CdI2-type TiTe2 was studied in LDA, where its average volume per atom equals 24.6 A^3/atom. Measurements on it find a volume of 26.76 Å³/atom (diffraction). Within a learned potential, quasi-harmonic to first order, on a structure that the potential relaxed and DFT didn't, Ho2AlSn2 (space group P4/mbm) is found to have an α_L (directional avg., 300 K, ML potential) of 17.7 ppm/°C, a Grüneisen γ (300 K, ML potential) of 2.19, a constant-volume temperature derivative of pressure at 300 K from a machine-learned force field of 3.61 MPa/K, an axial thermal expansivity along a at T = 300 K using a machine-learned force field of 20.7 ppm/°C, an α_b (300 K, MLIP) of 20.7 ppm/°C and an α_c (300 K, MLIP) of 11.7 ppm/°C. Within r²SCAN, for the best-conducting or the mean polarisation, ThRu2SiC (space group Cmcm) (remark: above a zero of ε1 at 1.07 eV that is too damped to count) is found to have a lowest plasmon resonance energy (max-conductivity or avg. polarization) of 17.21 eV. Within GGA-PBE, PaRhGa2 (space group Cmcm) is found to have a mass density of 10.71 g/cc, an energy relative to the most stable decomposition products of 35 meV atom⁻¹, a cohesive energy per atom of 5.13 eV per atom and a DOS at the Fermi level of 0.50 per eV per atom. Within r²SCAN, TiTaIrPt5 (space group P4/mmm) is found to have an enthalpy of formation of -0.80 eV per atom. Ta2MoTc (space group Fm-3m) was studied in r²SCAN, where its average volume per atom equals 16.3 A^3/atom. rock salt PbPo was studied in r²SCAN+rVV10, where its net spin moment equals 0.00 μ_B/atom. Within r²SCAN, an upper bound, LiAlSi2O6 (space group P21) is found to have a polarisation switching energy barrier E_b of 12.6 meV atom⁻¹. KBa2BiO (space group P4/mmm) was studied in r²SCAN+rVV10, where its net spin moment equals 0.00 μ_B/atom. Within a learned potential, harmonic, on a structure that the potential relaxed and DFT didn't, NaSb5S8 (space group P-1) is found to have a lowest Γ-point optical phonon frequency from a machine-learned potential (negative if imaginary) of 35 cm^-1, a maximum phonon frequency at Γ from a machine-learned interatomic potential (no NAC) of 342 cm^-1, a lowest phonon frequency at cell-doubling wavevectors from a machine-learning potential (negative if imaginary) of -3 cm^-1 and a phonon ω_max (MLIP) of 367 cm^-1. Within r²SCAN, 2H-YCuO2 is found to have a net spin moment of 0.00 μ_B/atom. K3SbS4 (space group I-43m) was studied in r²SCAN+rVV10, where its ε_s equals 7.3. CsNi3HgS2 (space group R-3m) was studied in GGA-PBEsol, where its intrinsic (phonon-limited) resistivity along the easy transport direction at 300 K equals 7.12 micro-ohm cm, its ρ_max/ρ_min over crystal directions equals 578.99, its resistivity due to phonon scattering at 77 K, calculated with Ziman's formula equals 1.73 micro-ohm cm, its relative temperature coefficient of the electron-phonon resistivity, d(ln ρ)/dT, at 300 K equals 0.37 % per K, its electron momentum relaxation time at 300 K (Drude model) equals 52.4 fs and its Drude plasma frequency ω_p from PBEsol equals 2.96 eV. BaScO2(OH) (space group Pmc2_1) was studied in r²SCAN, where its r2SCAN-calculated ε_inf equals 3.98. Within r²SCAN+rVV10, BaSn (space group Pm-3m) is found to have a spectral bandwidth of optical hyperbolicity of 0.00 eV, a CIELAB chroma C*_ab of 10, a lightness L* of 79, a colour coordinate a* of 9, a b* component in CIE L*a*b* color space of 5 and a lowest plasma energy ħω_p over all polarisations of 5.15 eV. InVSe2 (space group P-6m2) was studied in r²SCAN+rVV10, where its theoretical VBM–CBM gap equals 0.00 eV. Within r²SCAN, of the electrons alone, at long wavelengths, LiLa2SbO6 (space group P2_1/c) is found to have a refractive index (RI) of 2.036 and an optical anisotropy Δn of 0.036. Within r²SCAN, of the electrons alone, at long wavelengths, KNi2S3 (space group P-3m1) is found to have an optical anisotropy Δn of 1.743. KCdTl (space group Imma) was studied in r²SCAN, where its mass density equals 6.29 g/cc, its energy relative to the most stable decomposition products equals 58 meV atom⁻¹, its cohesive energy per atom equals 1.44 eV per atom and its DOS at the Fermi level equals 0.48 per eV per atom. Hf2O(PO4)2 (space group Cmce) was studied in r²SCAN, where its ε_s equals 9.9. Within r²SCAN+rVV10, NaSc4Se5 (space group R3m) is found to have a width of the transparency window above the lowest plasmon of 0.00 eV, a spectral bandwidth of optical hyperbolicity of 0.06 eV, a CIELAB chroma C*_ab of 19, a lightness L* of 40, a colour coordinate a* of 6 and a b* component in CIE L*a*b* color space of -18. Sn2GeSe3 (space group P3m1) was studied in r²SCAN+rVV10, where its mass density equals 5.91 g/cc, its energy relative to the most stable decomposition products equals 58 meV atom⁻¹ and its cohesive energy per atom equals 3.52 eV per atom. Within r²SCAN+rVV10, Hg2GeSe4 (space group I-4) is found to have an average volume per atom of 26.4 A^3/atom. As measured, it has a volume of 25.87 Å³/atom (150 K, diffraction). NaPb2BiTe4 (space group P2/m) was studied in r²SCAN+rVV10 (remark: without LO-TO splitting), where its highest optical phonon frequency at Γ equals 167 cm^-1.